Simulation summary

At the HSE06 hybrid DFT level, rhombohedral Br6Li2RbSb (R-3) shows a calculated direct gap E_g,dir of 3.748 eV. According to vdW-DF3-opt2, monoclinic Ag4KNb2S8Tl (Pm) has a calculated direct gap E_g,dir of 1.815 eV. At the PBEsol0 level, tetragonal AgGaGeSe4 (I-4) shows a calculated direct gap E_g,dir of 2.766 eV. Experiment gives Ag0.5Ga0.5Ge0.5Se2 (alloy, I-42d) a band gap of 2.01 eV (UV-Vis diffuse reflectance). At the DD-RSH-CAM level, orthorhombic MgO4Sn3 (Amm2) shows a calculated direct gap E_g,dir of 3.390 eV. At the HSE06 hybrid DFT level, trigonal AlBN2 (P3m1) shows a calculated direct gap E_g,dir of 6.578 eV. At the WC level, tetragonal Ba2HfO4 (I4/mmm) shows a calculated direct gap E_g,dir of 3.549 eV. According to GW (G0W0 from r2SCAN), In2Se2S (Cm) has a calculated direct gap E_g,dir of 1.837 eV. According to evGW0@PBEsol, hexagonal ClF2Li (P6_3/mmc) has a calculated direct gap E_g,dir of 5.958 eV. According to DD-r2SCANH, CsBrF2 (Pnnm) (+1.5% biaxial strain in the (010) plane, other dimensions held) has a calculated direct gap E_g,dir of 8.112 eV. According to MS-B86bl, rhombohedral Al2As7BGa4 (R3m) has a calculated direct gap E_g,dir of 0.315 eV. According to HSE06 hybrid DFT, tetragonal BaMgO2 (P4/nmm) has a calculated direct gap E_g,dir of 4.364 eV. At the r2SCAN meta-GGA level, tetragonal HfO4Si (I4_1/amd) (uniaxial [110] strain of -1%) shows a calculated direct gap E_g,dir of 6.374 eV. According to r2SCAN meta-GGA, Tl3In2Cl2Br3 (Cm) (+2.4% biaxial strain in the (001) plane, other dimensions held) has a calculated direct gap E_g,dir of 2.183 eV. At the vdW-DF3-opt2 level, trigonal As2KRbZn2 (P-3m1) shows a calculated direct gap E_g,dir of 0.220 eV. At the r2SCAN meta-GGA level, trigonal Be5MgS2Te4 (P3m1) shows a calculated direct gap E_g,dir of 1.496 eV. According to DFT-LDA, tetragonal Ga3P2Sb (I-4m2) (1.5 GPa) has a calculated direct gap E_g,dir of 0.556 eV. Experiment gives Ga3P2Sb (alloy, F-43m) a band gap of 1.7 eV (film, spectroscopic ellipsometry).